Computed values

Measurements on Ga0.75Al0.25N (alloy, P63mc) find a band gap of 3.95 eV (film, 106 nm, 300 K, spectroscopic ellipsometry).
Task: estimate the HSE06@PBE result for an ordered Ga0.75Al0.25N(010) slab (Cm) (thickness t = 6.4 Å).
Answer: computed smallest direct gap 3.191 eV

Experiment gives bulk ZnTe (cubic, F-43m) a band gap of 2.26 eV (300 K).
Task: estimate the HSEsol result for a zinc blende ZnTe(110) slab (thickness t = 6.6 Å).
Answer: computed smallest direct gap 2.568 eV

Measurements on InP (P63mc) find a band gap of 1.42 eV (nanostructure, 300 K, photoluminescence).
Task: estimate the HSE06@PBE result for WZ indium(III) phosphide.
Answer: computed smallest direct gap 1.149 eV

As measured, CdO (Fm-3m) has a smallest direct gap of 2.22 eV (polycrystal, optical, degenerate n-type, annealed at 800 C, Burstein shifted, photocurrent spectroscopy).
Q: What does DFT (r2SCAN) give for a cadmium(II) oxide(001) slab (Fm-3m) (thickness t = 14.1 Å) (remark: doubtful)?
A: The computed smallest direct gap is 1.607 eV.

Task: estimate the DFT (LDA) result for a CdHgSTe(11-20) slab (R3m) (thickness t = 6.6 Å).
Answer: computed smallest direct gap 1.223 eV

In the lab, ZrO2 (tetragonal, P42/nmc) shows a smallest direct gap of 5.87 eV (film, nanostructure, 5 nm layers in Al2O3 nanolaminate, Al2O3 absorption subtracted, optical transmission and reflection).
Q: What does PBE0@PBE give for a tetragonal zirconium oxide(100) slab (thickness t = 9.1 Å)?
A: The computed smallest direct gap is 5.662 eV.

In experiments on Mg0.25Zn0.75O (alloy, wurtzite, P63mc), the band gap is 3.8 eV (film, 300 K, optical absorption).
Task: estimate the PBE+D3 result for ordered Mg0.25Zn0.75O (Amm2).
Answer: computed smallest direct gap 1.330 eV

Q: What does HSE06@PBE give for a film with its surfaces parallel to the (001) planes of cesium iodide (approximately 12 Å thick, with Ag on the outermost Cs sites)?
A: The computed smallest direct gap is 1.890 eV.

Task: estimate the PBE+D3(BJ) result for a sheet of Ge2AsP (Cm) (1 layer).
Answer: computed smallest direct gap 1.624 eV

Experimentally, bulk AlSb (F-43m) has a smallest direct gap of 2.2 eV.
Task: estimate the DFT (LDA) result for a B3 aluminum antimonide(110) slab (thickness t = 13.2 Å).
Answer: computed smallest direct gap 1.221 eV

Task: estimate the DFT-PBE result for the (100) surface of RbTlO (P4/nmm) (12.7 Å film).
Answer: computed smallest direct gap 1.030 eV

When bulk SnS (alpha-SnS, orthorhombic Pnma) is measured, the smallest direct gap is 1.3 eV (single crystal, 300 K, spectroscopic ellipsometry).
Task: estimate the HSEsol result for an alpha-tin(II) sulfide(010) slab (Pnma) (thickness t = 8.0 Å).
Answer: computed smallest direct gap 1.665 eV

Task: estimate the RPBE result for a PbAs2O6(11-20) slab (P-31m) (thickness t = 5.0 Å).
Answer: computed smallest direct gap 3.475 eV

Measurements on Bi2Te2Se (R-3m) find a band gap of 0.3 eV (n-type).
Task: estimate the LDA (VWN) result for a two-dimensional structure of Bi2Te2Se (R-3m) (3 monolayers).
Answer: computed smallest direct gap 0.343 eV

In experiments on bulk AlAs (F-43m), the smallest direct gap is 3.0 eV (approximate).
Q: What does DFT (r2SCAN) give for the (11-20) surface of wurtzite AlAs (P63mc) (4.0 Å film)?
A: The computed smallest direct gap is 2.451 eV.

Q: What does PBEsol+D3(BJ) give for Ga5AlN6 (P31m)?
A: The computed smallest direct gap is 2.307 eV.

Task: estimate the DFT-PBE result for ordered Na0.5Li0.5C (Imm2).
Answer: computed smallest direct gap 3.541 eV

Experimentally, MgTa2O6 (P42/mnm) has an optical gap of 4.28 eV (at an unstated temperature, from the absorption edge in transmission, on a single crystal).
Q: What does HSE06@PBE give for the (100) surface of MgTa2O6 (P42/mnm) (9.5 Å film)?
A: The computed smallest direct gap is 5.082 eV.

When bulk Sb2Se3 (orthorhombic, Pnma) is measured, the smallest direct gap is 1.17 eV (298 K).
Task: estimate the hybrid DFT (HSE06) result for a two-dimensional structure of antimony(III) selenide (Pnma) (1 monolayer).
Answer: computed smallest direct gap 1.321 eV

Task: estimate the DFT (r2SCAN) result for a two-dimensional structure of 1T-hafnium disulphide (P-3m1) (1 monolayer).
Answer: computed smallest direct gap 2.423 eV

Task: estimate the hybrid DFT (HSE06) result for an Al4P2AsSb(010) slab (Cm) (thickness t = 4.1 Å).
Answer: computed smallest direct gap 2.773 eV

Q: What does DFT-PBEsol give for the (010) surface of BaAg2SnS4 (I222) (7.1 Å film)?
A: The computed smallest direct gap is 1.621 eV.

Q: What does PBE0@PBE give for a (11-20) film of Al4PAs2Sb (about 8 Å thick (on the ordered crystal's own axes))?
A: The computed smallest direct gap is 2.551 eV.

In experiments on bulk WO3 (P21/c), the smallest direct gap is 3.5 eV (direct optical gap, photoelectrochemical).
Task: estimate the hybrid DFT (HSE06) result for an α-tungstic oxide(100) slab (P4/ncc) (thickness t = 10.5 Å).
Answer: computed smallest direct gap 2.767 eV

Q: What does SCAN give for the (11-20) surface of Sc3AlN4 (R-3m) (4.7 Å film)?
A: The computed smallest direct gap is 0.301 eV.

Q: What does MS2 give for a Zn2As3I(001) slab (C2/c) (thickness t = 3.9 Å)?
A: The computed smallest direct gap is 1.701 eV.

Experimentally, bulk CaO (Fm-3m) has a smallest direct gap of 7.08 eV (assigned to Γ though others put the least direct gap at X, at an unstated temperature).
Q: What does PBE+D4 give for the (001) surface of rock-salt CaO (Fm-3m) (14.2 Å film)?
A: The computed smallest direct gap is 2.933 eV.

Q: What does DFT-PBE give for an InGaAl2N4(100) slab (I-4) (thickness t = 4.6 Å)?
A: The computed smallest direct gap is 0.912 eV.

Q: What does hybrid DFT (HSE06) give for an AgGaNBr(11-20) slab (R3m) (thickness t = 8.3 Å)?
A: The computed smallest direct gap is 1.677 eV.

Q: What does HSE06@PBE give for a Pb2Bi2Te5(010) slab (Cm) (thickness t = 12.7 Å)?
A: The computed smallest direct gap is 1.428 eV.

In the lab, Mg0.5Zn0.5O (alloy, P63mc) shows a band gap of 4.5 eV (film).
Q: What does HSE06@PBE give for an ordered Mg0.5Zn0.5O(10-10) slab (R-3m) (thickness t = 5.3 Å)?
A: The computed smallest direct gap is 2.666 eV.

Q: What does r²SCAN+D3(BJ) give for an ordered Al0.5Ga0.5N(100) slab (P-4m2) (thickness t = 4.7 Å)?
A: The computed smallest direct gap is 1.963 eV.